First-principles data

rock-salt KF, at 9 gigapascals / PET-OMAD-S (machine-learned potential) / volume 15.6 Å³ per atom [measured: KF (Fm-3m) at ambient pressure: volume = 19.11 Å³/atom (diffraction)]
α-LiAlO₂ (R3̄m, No. 166) / PBEsol / elastic Debye temperature 922.1 K [measured: LiAlO2 (phase not stated): Debye temperature = 676 K (calorimetric, low-temperature heat capacity)]
AlB2-type NbB2 (P6/mmm), +2% uniaxial strain along [11-20] / PBEsol / resistivity at 300 K 8.6 μΩ cm [measured: unstrained NbB2 (P6/mmm): resistivity = 12 μΩ cm (295 K, handbook value)]
K2 S1 (Fm3̄m, No. 225) / PET-OMAD-S (machine-learned potential) / mean lattice thermal conductivity at 300 K 3.482 W/(m K) / mean lattice thermal conductivity at 300 K with a single isotope of each element 3.505 W/(m K)
zinc-blende ZnS (F4̄3m, No. 216) / PBE / calculated smallest direct gap 2.224 eV [measured: band gap = 3.8 eV (cubic, single crystal)]
Ba3 Pb1 Se4 (Pm3̄m, No. 221) / PBEsol / shear modulus (Hill average) 22.35 GPa / Young's modulus (Hill average) 57.06 GPa / Poisson's ratio (Hill average) 0.277 / longitudinal speed of sound in a polycrystal 3.542 km/s / transverse speed of sound in a polycrystal 1.968 km/s / elastic Debye temperature 202.2 K
Ga1 H1 Sn1 Sr1 (P3m1, No. 156), ε_[0001] = +3%, uniaxial / HSE06@PBE / calculated band gap 0.93 eV
C2 Ti1 W1 (P6̄m2, No. 187) / PBEsol / volume 10.4 Å³ per atom
delta′-NbN (P6₃/mmc, No. 194), (0001) plane strained biaxially by +1% / PBEsol / density of states within about 0.2 eV of the Fermi level 0.213 states/eV per atom / mean Fermi velocity 4.834 10⁵ m/s / Drude plasma energy (mean over directions) 3.577 eV / Drude plasma energy (in the basal plane) 3.331 eV / Drude plasma energy (along c) 4.024 eV / resistivity times mean free path, ρλ (mean over directions) 19.72 10⁻¹⁶ Ω m² [measured: NbN (Fm-3m): plasma energy = 10.6 eV (film, ellipsometry), plasma energy = 8.89 eV (film, Drude-Lorentz fit to a published dielectric function)]
zinc-blende BP (F-43m), +2.4% biaxial strain in the (001) plane, other dimensions held / PBEsol+D3(BJ) / hole mass (harmonic mean over directions) 0.265 m_e / energy relative to the unstrained cell 16.79 meV/atom / mean in-plane stress, positive in tension 9.590 GPa
In1 N2 Sc1 (R3m, No. 160) / PET-OMat-S (machine-learned potential) (remark: without LO-TO splitting) / highest zone-center phonon frequency 565 cm⁻¹
Ge1 Pt1 Zr1 (F4̄3m, No. 216), (111) plane strained biaxially by -1% / GW (G0W0@PBE) / calculated smallest direct gap 2.375 eV